## Ta3NbMn2 in Fmm2
r2SCAN results
volume per atom: 16 A^3/atom

## CdGa$_2$Se$_2$Te$_2$ in C2
HSE12 results
computed E$_g$: 2.2 eV

## 1T-molybdenum ditelluride
r2SCAN+rVV10 results
remark: without LO-TO splitting
maximum zone-center phonon frequency (no LO-TO splitting): 253 cm⁻¹
observed: MoTe2 (P63/mmc): highest zone-centre phonon 290 cm⁻¹ (micro-Raman)

## InGa2AsSb2 in P3m1, -1.2% biaxial strain in the (0001) plane
PBEsol results
average DOS within approximately ±0.2 eV of the Fermi level: 0.091 states/eV per atom
strain-induced change in total energy: 2.806 meV atom⁻¹
average in-plane stress (tensile positive): -1.281 GPa

## MgNi$_4$Sc in F-43m
vdW-DF-C09 results
computed E$_g$: 0.0 eV

## GaLu$_2$ in I4/mmm, same cell size and shape as Y$_2$Ga
PBEsol results
bulk resistivity at room temperature: 44 uOhm cm

## W5Ag in Cmmm, +2% biaxial strain in the (001) plane
r2SCAN results
volume per atom: 17 A^3/atom

## MgZrN2 in I41/amd
PET-OMat-S (machine-learned potential) results
volume per atom: 12 A^3/atom

## TiMnMo in Imma
PBEsol results
volume per atom: 14 A^3/atom

## BGa$_2$Ru$_2$Y in P4/mmm
PBEsol results
basal-plane ρλ: 21.09 10⁻¹⁶ Ω m²
ρλ product along [001]: 23.97 10⁻¹⁶ Ω m²
VRH Poisson's ratio: 0.252
polycrystalline longitudinal elastic wave velocity v$_l$: 6.094 km s⁻¹
transverse wave speed c$_T$ in a polycrystalline solid: 3.511 km s⁻¹
Θ$_D$ (elastic): 467.3 K

## N$_3$Y$_4$ in I4/mmm
optB88-vdW results
average DOS within approximately ±0.2 eV of the Fermi level: 0.341 states/eV per atom

## Se$_4$Sn$_2$TaTe$_2$ in C2/m
MS-B86bl results
average DOS within approximately ±0.2 eV of the Fermi level: 0.478 states/eV per atom

## Ba$_2$La$_2$O$_5$ in C2/m, same cell size and shape as Ba$_2$Y$_2$O$_5$
DD-r2SCANH results
computed E$_g$: 4.7 eV

## ordered LuAl$_{0.5}$Ga$_{0.5}$N$_2$ in C2/m
r2SCAN results
static k value: 38

## CuGa₂AsSeS in #20
r2SCAN+D3(BJ) results
hole effective mass m$_h$* harmonically averaged over directions: 0.213 m0
formation energy referenced to the I-4m2 phases of CuGa$_2$AsSe$_2$ and CuGa$_2$AsS$_2$: -0.781 meV atom⁻¹

## MoSi$_2$Ti in C2/m
MS-B86bl results
average DOS within approximately ±0.2 eV of the Fermi level: 0.624 states/eV per atom
average electron speed at the Fermi level: 4.758 10⁵ m/s